Simulation summary

We ran GGA-PBEsol on a (0 0 1) slab of orthorhombic Mn₂CoO₃ (Immm, no. 71) (film thickness 13.4 Å) and found that its work function is 3.8 eV.
We ran SevenNet-0 (machine-learned potential) on monoclinic CoCu (P2/m, no. 10) and found that its shear modulus (Hill average) is 47.22 GPa, its Young's modulus (Hill average) is 129.2 GPa, its Poisson's ratio (Hill average) is 0.369, its longitudinal speed of sound in a polycrystal is 5.040 km/s, its transverse speed of sound in a polycrystal is 2.299 km/s and its elastic Debye temperature is 342.9 K.
When the (100) surface of Cd4HgTe5 (I-4) (20.5 Å film) is calculated with r2SCAN+D4, the electron affinity is 4.3 eV.
When a (1 1 0) slab of bcc iron (Im3̄m, no. 229) (film thickness 7.9 Å) is calculated with GGA-PBE (remark: doubtful: it includes the strain energy of another functional's geometry), the surface energy is 2.5 J/m². Measurements on Fe (Im-3m) find a mean surface energy of 1.95 J/m² (in ultra high vacuum or helium).
When tetragonal Mg₂ZnO₃ (I4/mmm, no. 139) is calculated with r²SCAN (remark: doubtful: it includes the strain energy of another functional's geometry), the energy of formation is -2.5 eV per atom.
When a sheet of SnSb2Te4 (R-3m) (1 layer) is calculated with rev-vdW-DF2, the ionization potential is 5.1 eV.
We ran r²SCAN on a (0 0 1) slab of monoclinic GaAlS₃ (C2/m, no. 12) (film thickness 6.8 Å) and found that its ionization potential is 6.9 eV.
We ran r²SCAN on the (11-20) surface of Ga3AlAs4 (R3m) (8.0 Å film) (remark: doubtful: it includes the strain energy of another functional's geometry) and found that its surface energy is 0.7 J/m².
When a neutral Te interstitial in CdHgZnTe3 (Imm2) (30-atom cell) is calculated with GGA-PBEsol, the calculated gap between filled and empty levels is 0.082 eV.
We ran GGA-PBE on a Zn dopant on a Ni site in tetragonal dinickel boride (I4/mcm, no. 140) (on 1 of 16 sublattice sites) and found that its substitution energy is 0.6 eV.
We ran MACE-MPA-0 (machine-learned potential) on La8Sn5Pb (I-4) and found that its shear modulus (Hill average) is 23.34 GPa, its Young's modulus (Hill average) is 57.80 GPa, its highest zone-centre vibration of the computed cell is 109.6 cm⁻¹, its energy of mixing from La4Pb3 and La4Sn3 in the I-43d structure is 0.029 meV/atom, its Poisson's ratio (Hill average) is 0.238 and its longitudinal speed of sound in a polycrystal is 3.178 km/s.
When a Ti dopant on a vanadium site in C40 vanadium disilicide (P6₄22, no. 181) (with 11.1% titanium) is calculated with GGA-PBE, the density of states within about 0.4 eV of the Fermi level is 0.446 states/eV per atom.
We ran r²SCAN on orthorhombic MgZn₃O₄ (Pmm2, no. 25) and found that its calculated widest gap near the Fermi level is 1.703 eV and its calculated gap between filled and empty levels is 1.703 eV. In the lab, MgZn3O4 (alloy, P63mc) shows a band gap of 3.83 eV (film, optical absorption).
When a (112̄0) slab of rhombohedral HgZnTe₂ (R3m, no. 160) (film thickness 6.7 Å) is calculated with PET-OMat-S+D3(BJ) (machine-learned potential), the surface energy is 0.3 J/m².
When a (0 0 1) slab of monoclinic FePdSi₂ (P2₁, no. 4) (film thickness 14.0 Å) is calculated with GGA-PBE (remark: doubtful), the work function is 4.6 eV.
We ran GGA-PBE on a C dopant on a Ge site in orthorhombic Ge₂Si₅ (Imma, no. 74) (with 12.5% carbon) and found that its lattice constant a is 3.868 Å, its lattice constant b is 27.02 Å, its lattice constant c is 5.451 Å, its mean distance from the doped site to its 4 nearest neighbours is 2.062 Å and its change in volume per atom is -4.415 %.